Benchmark for K2Pb2O3 (I213)

Density
- calculated, r²SCAN: 5.95 g/cm³
- calculated, GGA-PBE: 5.59 g/cm³
- calculated, vdW-DF-cx: 6.05 g/cm³
- calculated, HSE: 5.8 g/cm³
- calculated, r²SCAN+rVV10: 6.17 g/cm³
- expt.: 5.98 g/cm³ (cubic)

Volume
- calculated, GGA-PBE: 22.95 Å³/atom
- calculated, vdW-DF-cx: 21.19 Å³/atom
- calculated, r²SCAN+rVV10: 20.79 Å³/atom
- calculated, GGA-PBEsol: 21.22 Å³/atom
- calculated, r²SCAN: 21.54 Å³/atom
- calculated, HSE: 22.1 Å³/atom
- calculated, MACE-MPA-0 (machine-learned potential): 23.03 Å³/atom
- calculated, DFT-LDA: 19.75 Å³/atom
- calculated, vdW-DF3-opt2: 21.02 Å³/atom
- expt.: 21.31 Å³/atom (diffraction)

Lattice constant a
- calculated, r²SCAN: 8.448 Å
- expt.: 8.419 Å (diffraction)
- expt.: 8.42 Å (cubic, X-ray diffraction)